[r2SCAN+U] Li4V3OF11 (P1): largest atom-resolved magnetic moment = 1.58 Bohr magnetons, saturation magnetization = 0.00 T, energy change from FM to the most stable non-FM ordering = -2 meV per magnetic atom
[r²SCAN] HfCoSn (P-62m): largest atom-resolved magnetic moment = 1.24 Bohr magnetons, saturation magnetization = 0.00 T, absolute spin polarisation at the Fermi level = 0.00 %, energy change from FM to the most stable non-FM ordering = -73 meV per magnetic atom
[r2SCAN+U] Co1 Fe4 O8 Zn1 (R3m, rhombohedral): largest atom-resolved magnetic moment = 3.97 Bohr magnetons, saturation magnetization = 1.01 T, energy change from FM to the most stable non-FM ordering = -124 meV per magnetic atom [measured: Co0.5Zn0.5Fe2O4 (alloy, Fd-3m): saturation moment per atom = 0.8286 μB (nanostructure, 4 K, VSM to 10 T)]
[r²SCAN] LiNb2O5 (Cc): largest atom-resolved magnetic moment = 0.22 Bohr magnetons, saturation magnetization = 0.00 T, energy change from FM to the most stable non-FM ordering = -10 meV per magnetic atom
[r²SCAN] CuRuO4 (Pnc2): largest atom-resolved magnetic moment = 1.03 Bohr magnetons, saturation magnetization = 0.00 T, absolute spin polarisation at the Fermi level = 0.00 %
[r²SCAN] Fe3 Mn1 Si4 (R3, rhombohedral): largest atom-resolved magnetic moment = 2.23 Bohr magnetons, saturation magnetization = 0.68 T, absolute spin polarisation at the Fermi level = 80 %, energy change from FM to the most stable non-FM ordering = 11.8 meV per magnetic atom
[r²SCAN] Ir4 Mn1 (I4/m, tetragonal): largest atom-resolved magnetic moment = 3.54 Bohr magnetons, saturation magnetization = 0.00 T, absolute spin polarisation at the Fermi level = 0.00 %, energy change from FM to the most stable non-FM ordering = -108.9 meV per magnetic atom
[r²SCAN] MnNi6Al (P4/mmm): largest atom-resolved magnetic moment = 3.53 Bohr magnetons, saturation magnetization = 0.85 T, absolute spin polarisation at the Fermi level = 22 %, energy change from FM to the most stable non-FM ordering = 26 meV per magnetic atom [measured: Mn0.5Al0.5Ni3 (alloy, Pm-3m): saturation moment per atom = 0.465 μB (Spontaneous magnetisation extrapolated to 0 K)]
[r2SCAN+U] TmMnO3 (Pnma) (remark: 4f moments left out): largest atom-resolved magnetic moment = 3.34 Bohr magnetons, saturation magnetization = 0.85 T, energy change from FM to the most stable non-FM ordering = 4 meV per magnetic atom [measured: ordered moment = 3.75 μB (for Mn, at 2 K, by neutron diffraction, on a powder)]
[r²SCAN] Co4Zn3 (I4/mmm): largest atom-resolved magnetic moment = 1.79 Bohr magnetons, saturation magnetization = 0.93 T, absolute spin polarisation at the Fermi level = 41.5 %, energy change from FM to the most stable non-FM ordering = 5 meV per magnetic atom
[r²SCAN] FeCoB2 (P21/m): largest atom-resolved magnetic moment = 1.88 Bohr magnetons, saturation magnetization = 0.00 T, absolute spin polarisation at the Fermi level = 0.00 %, energy change from FM to the most stable non-FM ordering = -46 meV per magnetic atom
[r²SCAN] Co1 Si1 V1 (Pnma, orthorhombic): largest atom-resolved magnetic moment = 1.05 Bohr magnetons, saturation magnetization = 0.00 T, energy change from FM to the most stable non-FM ordering = -29 meV per magnetic atom
[r²SCAN] ScMn2Ga5 (P4/mmm) (remark: the magnetic order is undecided): largest atom-resolved magnetic moment = 3.52 Bohr magnetons, saturation magnetization = 0.00 T, absolute spin polarisation at the Fermi level = 0.00 %, energy change from FM to the most stable non-FM ordering = -1 meV per magnetic atom
[GGA-PBEsol] B2 FeCo (Pm-3m, cubic): largest atom-resolved magnetic moment = 2.72 Bohr magnetons, saturation magnetization = 2.37 T, absolute spin polarisation at the Fermi level = 60 %, energy change from FM to the most stable non-FM ordering = 181 meV per magnetic atom [measured: ordered moment = 2.9 μB (for Fe), saturation magnetisation = 2.433 T (wairauite)]
[GGA-PBEsol] MnCoAl5 (Cmcm): largest atom-resolved magnetic moment = 1.07 Bohr magnetons, saturation magnetization = 0.00 T, absolute spin polarisation at the Fermi level = 0.00 %, energy change from FM to the most stable non-FM ordering = -21 meV per magnetic atom
[r²SCAN] Ni4 O8 Y1 (R-3m, rhombohedral) (remark: the magnetic order is undecided): largest atom-resolved magnetic moment = 1.69 Bohr magnetons, saturation magnetization = 0.08 T, absolute spin polarisation at the Fermi level = 100 %, energy change from FM to the most stable non-FM ordering = -9 meV per magnetic atom
[r²SCAN] Mn2Co3Ga (Cmmm): largest atom-resolved magnetic moment = 3.30 Bohr magnetons, saturation magnetization = 0.00 T, absolute spin polarisation at the Fermi level = 0.00 %, energy change from FM to the most stable non-FM ordering = -9 meV per magnetic atom
[r²SCAN] In4 Mg1 Sc3 (I4/mmm, tetragonal) (remark: the magnetic order is undecided): largest atom-resolved magnetic moment = 0.38 Bohr magnetons, saturation magnetization = 0.06 T, absolute spin polarisation at the Fermi level = 10 %, energy change from FM to the most stable non-FM ordering = 1 meV per magnetic atom
[r2SCAN+U] Ni1 O8 Sr4 Ta1 (Cmmm, orthorhombic) (remark: the magnetic order is undecided): largest atom-resolved magnetic moment = 1.12 Bohr magnetons, saturation magnetization = 0.06 T, energy change from FM to the most stable non-FM ordering = 0.0 meV per magnetic atom
[r2SCAN+U] Fe1 O6 Si2 Zn1 (C2/c, monoclinic): largest atom-resolved magnetic moment = 3.43 Bohr magnetons, saturation magnetization = 0.00 T, energy change from FM to the most stable non-FM ordering = -1 meV per magnetic atom
[r²SCAN] Ir1 O6 Sr2 Tl1 (P-1, triclinic): largest atom-resolved magnetic moment = 0.83 Bohr magnetons, saturation magnetization = 0.00 T
[r²SCAN] Co3 Lu2 Si5 (C2/c, monoclinic) (remark: the magnetic order is undecided): largest atom-resolved magnetic moment = 0.56 Bohr magnetons, saturation magnetization = 0.00 T, absolute spin polarisation at the Fermi level = 0.00 %, energy change from FM to the most stable non-FM ordering = -4 meV per magnetic atom
[r²SCAN] Co1 Ga2 Gd1 (Cmcm, orthorhombic) (remark: the magnetic order is undecided): largest atom-resolved magnetic moment = 7.13 Bohr magnetons, saturation magnetization = 1.22 T, absolute spin polarisation at the Fermi level = 23 %
[r²SCAN] Ga4 Ti2 Y1 (I4/mmm, tetragonal): largest atom-resolved magnetic moment = 0.76 Bohr magnetons, saturation magnetization = 0.00 T, absolute spin polarisation at the Fermi level = 0.00 %, energy change from FM to the most stable non-FM ordering = -14 meV per magnetic atom